Within DFT-r2SCAN, Y4RuCu3 (P4/mmm) is found to have a lattice constant a of 3.437 Å, a lattice constant c of 13.86 Å, a density of 6.563 g/cm³ and a mean distance to the nearest neighbour of 2.966 Å. Within DFT-HSE06, tetragonal BeHg₃S₄ (I4̄2m) (ε_biax = -1% in the (001) plane) is found to have a lattice constant a of 5.594 Å, a lattice constant c of 11.33 Å, a density of 6.920 g/cm³, a mean distance to the nearest neighbour of 2.284 Å, a shortest distance from Hg to its first shell of neighbours of 2.547 Å and a longest distance from Hg to its first shell of neighbours of 2.565 Å. monoclinic Cd₃In₂GaP₃Se₃ (Cm) (ε_biax = -0.8% in the (010) plane) was studied in DFT-HSE06, where its lattice constant a equals 7.150 Å, its lattice constant b equals 12.57 Å, its lattice constant c equals 7.308 Å, its density equals 5.170 g/cm³, its mean distance to the nearest neighbour equals 2.499 Å and its shortest distance from P to its first shell of neighbours equals 2.387 Å. monoclinic ordered In₁.₅Al₀.₅S₃ (Cm) (at 4 GPa) was studied in HSE06+D3, where its lattice constant a equals 6.468 Å, its lattice constant b equals 3.701 Å, its lattice constant c equals 17.42 Å, its density equals 4.523 g/cm³, its mean distance to the nearest neighbour equals 2.402 Å and its shortest distance from S to its first shell of neighbours equals 2.160 Å. Within DFT-r2SCAN, orthorhombic CsAlSeS (Ama2) (+1% strain applied along the [001] axis) is found to have a lattice constant a of 5.944 Å, a lattice constant b of 12.74 Å, a lattice constant c of 7.750 Å, a density of 3.065 g/cm³, a mean distance to the nearest neighbour of 2.632 Å and a shortest distance from Cs to its first shell of neighbours of 3.623 Å. Within DFT-r2SCAN, TaNiGe (P-62m) is found to have a lattice constant a of 6.261 Å, a lattice constant c of 3.727 Å, a density of 12.29 g/cm³ and a mean distance to the nearest neighbour of 2.475 Å. Pb3CdS4 (Pmmm) was studied in DFT-r2SCAN, where its lattice constant a equals 4.109 Å, its lattice constant b equals 5.888 Å, its lattice constant c equals 8.289 Å, its density equals 7.139 g/cm³, its mean distance to the nearest neighbour equals 2.860 Å and its mean distance from S to its 6 nearest neighbours equals 2.929 Å. monoclinic PbCO₂Cl (C2/m) (ε_biax = -2% in the (010) plane) was studied in DFT-r2SCAN, where its lattice constant a equals 5.812 Å, its lattice constant b equals 5.983 Å, its lattice constant c equals 9.284 Å, its density equals 5.926 g/cm³, its mean distance to the nearest neighbour equals 1.857 Å and its shortest distance from Pb to its first shell of neighbours equals 2.507 Å. In experiments on PbCO2Cl (C2/m), a = 5.941, b = 5.871, c = 9.421 Å (powder X-ray diffraction, on the paper's own axes). HgSc4As4Se (R3m) was studied in DFT-HSE06, where its lattice constant a equals 4.342 Å, its lattice constant c equals 52.51 Å, its density equals 4.410 g/cm³, its mean distance to the nearest neighbour equals 2.612 Å, its shortest distance from Se to its first shell of neighbours equals 2.571 Å and its longest distance from Se to its first shell of neighbours equals 2.746 Å. orthorhombic ordered In₀.₂₅Ga₀.₇₅Sb₀.₂₅As₀.₇₅ (Amm2) was studied in DFT-r2SCAN, where its lattice constant a equals 4.163 Å, its lattice constant b equals 8.341 Å, its lattice constant c equals 11.81 Å, its density equals 5.432 g/cm³, its mean distance to the nearest neighbour equals 2.495 Å and its shortest distance from Ga to its first shell of neighbours equals 2.450 Å. tetragonal ordered PbS₀.₈Se₀.₂ (I4/mmm) was studied in DFT-r2SCAN, where its lattice constant a equals 4.256 Å, its lattice constant c equals 30.07 Å, its density equals 7.579 g/cm³ and its mean distance to the nearest neighbour equals 2.976 Å. Within DFT-HSE06, monoclinic BaGeAs₂O₈ (C2/m) (ε_biax = -1% in the (001) plane) is found to have a lattice constant a of 8.101 Å, a lattice constant b of 5.263 Å, a lattice constant c of 7.885 Å, a density of 4.834 g/cm³ and a strain normal to the (001) plane of 0.532 %. Within DFT-r2SCAN, monoclinic ordered MgSe₀.₇₅Te₀.₂₅ (Cm) is found to have a lattice constant a of 15.80 Å, a lattice constant b of 4.314 Å, a lattice constant c of 7.456 Å, a density of 3.417 g/cm³, a mean distance to the nearest neighbour of 2.603 Å and a β of the conventional cell of 118.0 °. Within DFT-r2SCAN, rutile SnO2 (P42/mnm) is found to have a lattice constant a of 4.766 Å, a lattice constant c of 3.208 Å, a density of 6.869 g/cm³, a mean distance to the nearest neighbour of 2.062 Å, a shortest distance from Sn to its first shell of neighbours of 2.062 Å and a longest distance from Sn to its first shell of neighbours of 2.070 Å. In the lab, SnO2 (P42/mnm) shows a = 4.738, c = 3.188 Å (rutile, 299 K, X-ray diffraction) and a density of 6.85 g/cm³ (rutile). Within DFT-r2SCAN, tetragonal WZnAl₂ (I4̄m2) (ε_biax = -2% in the (001) plane) is found to have a lattice constant a of 3.629 Å, a lattice constant c of 8.536 Å, a density of 8.958 g/cm³, a mean distance to the nearest neighbour of 2.566 Å, a shortest distance from W to its first shell of neighbours of 2.566 Å and a longest distance from W to its first shell of neighbours of 2.801 Å. rhombohedral GeSbTe₃ (R3m) was studied in r2SCAN+rVV10, where its lattice constant a equals 4.093 Å, its lattice constant c equals 31.26 Å, its density equals 6.339 g/cm³, its mean distance to the nearest neighbour equals 2.923 Å, its shortest distance from Te to its first shell of neighbours equals 2.794 Å and its longest distance from Te to its first shell of neighbours equals 3.122 Å. rhombohedral BaCaPtAl (R3m) was studied in DFT-r2SCAN, where its lattice constant a equals 4.354 Å, its lattice constant c equals 24.73 Å, its density equals 4.902 g/cm³ and its mean distance to the nearest neighbour equals 2.901 Å. Cd3Zn3S2Se4 (P3m1) (-0.8% uniaxial strain along [1-100]) was studied in DFT-HSE06, where its lattice constant a equals 4.092 Å, its lattice constant c equals 20.41 Å, its density equals 5.096 g/cm³, its mean distance to the nearest neighbour equals 2.478 Å, its shortest distance from Cd to its first shell of neighbours equals 2.532 Å and its longest distance from Cd to its first shell of neighbours equals 2.655 Å. TiTa2W3 (P4/mmm) was studied in DFT-r2SCAN, where its lattice constant a equals 3.215 Å, its lattice constant c equals 9.590 Å, its density equals 16.10 g/cm³ and its mean distance to the nearest neighbour equals 2.775 Å. Within DFT-r2SCAN, antiperovskite Mn4N (Pm-3m) is found to have a lattice constant a of 3.984 Å, a density of 6.139 g/cm³, a mean distance to the nearest neighbour of 2.157 Å, a shortest distance from Mn to its first shell of neighbours of 1.992 Å and a longest distance from Mn to its first shell of neighbours of 2.817 Å. Measurements on it find a = 3.86 Å (ε, face-centered cubic) and a density of 6.76 g/cm³ (X-ray). monoclinic Rb₂NaRhI₄Br₂ (C2/m) was studied in DFT-r2SCAN, where its lattice constant a equals 13.43 Å, its lattice constant b equals 7.927 Å, its lattice constant c equals 7.311 Å, its density equals 4.161 g/cm³, its mean distance to the nearest neighbour equals 2.817 Å and its β of the conventional cell equals 98.66 °. trigonal HfMoSi₂C₄ (P3m1) was studied in DFT-r2SCAN, where its lattice constant a equals 3.224 Å, its lattice constant c equals 10.96 Å, its density equals 6.371 g/cm³ and its mean distance to the nearest neighbour equals 1.942 Å. tetragonal ordered Sc₀.₅Al₀.₅N (P4/mmm) (ε_biax = +1.2% in the (001) plane) was studied in DFT-r2SCAN, where its lattice constant a equals 3.086 Å, its lattice constant c equals 4.290 Å, its density equals 4.062 g/cm³, its mean distance to the nearest neighbour equals 2.145 Å, its shortest distance from Al to its first shell of neighbours equals 2.145 Å and its longest distance from Al to its first shell of neighbours equals 2.182 Å. trigonal ordered Zr₀.₅Hf₀.₅S₁.₅Te₀.₅ (P3m1) was studied in r2SCAN+rVV10, where its lattice constant a equals 3.724 Å, its lattice constant c equals 12.44 Å, its density equals 5.482 g/cm³, its mean distance to the nearest neighbour equals 2.609 Å, its shortest distance from Zr to its first shell of neighbours equals 2.534 Å and its longest distance from Zr to its first shell of neighbours equals 2.534 Å. monoclinic CsLiSnBr₄Cl₂ (C2) was studied in DFT-r2SCAN, where its lattice constant a equals 6.747 Å, its lattice constant b equals 11.89 Å, its lattice constant c equals 8.083 Å, its density equals 3.329 g/cm³, its mean distance to the nearest neighbour equals 2.651 Å and its β of the conventional cell equals 92.68 °. Within DFT-r2SCAN, hexagonal TaRhCo (P6₃/mmc) is found to have a lattice constant a of 4.230 Å, a lattice constant c of 5.286 Å, a density of 13.90 g/cm³, a mean distance to the nearest neighbour of 2.509 Å, a shortest distance from Rh to its first shell of neighbours of 2.643 Å and a longest distance from Rh to its first shell of neighbours of 2.777 Å. Within DFT-HSE06, triclinic MgAgGaSe₂S (P1) is found to have a lattice constant a of 7.090 Å, a lattice constant b of 7.091 Å, a lattice constant c of 7.183 Å, a density of 4.439 g/cm³ and a mean distance to the nearest neighbour of 2.394 Å. trigonal silicon disulfide (SiS₂) (P3₂21) was studied in DFT-r2SCAN, where its lattice constant a equals 5.755 Å, its lattice constant c equals 6.805 Å, its density equals 2.353 g/cm³, its mean distance to the nearest neighbour equals 2.140 Å, its shortest distance from S to its first shell of neighbours equals 2.140 Å and its longest distance from S to its first shell of neighbours equals 2.145 Å. Measurements on SiS2 (Ibam) find a density of 2020 kg/m³ (298 K). TaCoGe (P4/nmm) (+0.75% uniaxial strain along [001]) was studied in DFT-r2SCAN, where its lattice constant a equals 3.665 Å, its lattice constant c equals 6.250 Å, its density equals 12.36 g/cm³, its mean distance to the nearest neighbour equals 2.467 Å, its shortest distance from Ta to its first shell of neighbours equals 2.652 Å and its longest distance from Ta to its first shell of neighbours equals 2.768 Å. Within DFT-r2SCAN, LaNiAl4Ge2 (R-3m) is found to have a lattice constant a of 4.123 Å, a lattice constant c of 31.77 Å, a density of 4.801 g/cm³, a mean distance to the nearest neighbour of 2.539 Å, a shortest distance from Ge to its first shell of neighbours of 2.572 Å and a longest distance from Ge to its first shell of neighbours of 3.068 Å. monoclinic Sc₃BiSeTe₅ (Cm) (ε_biax = +1% in the (100) plane) was studied in r2SCAN+rVV10, where its lattice constant a equals 20.39 Å, its lattice constant b equals 4.154 Å, its lattice constant c equals 7.284 Å, its density equals 5.747 g/cm³, its mean distance to the nearest neighbour equals 2.880 Å and its shortest distance from Se to its first shell of neighbours equals 2.865 Å. Within DFT-HSE06, hexagonal KAgSe (P6₃/mmc) is found to have a lattice constant a of 4.547 Å, a lattice constant c of 9.375 Å, a density of 4.470 g/cm³ and a mean distance to the nearest neighbour of 2.923 Å. In experiments on KAgSe (PbFCl type, P4/nmm), the density is 4.84 g/cm³ (X-ray density, X-ray diffraction).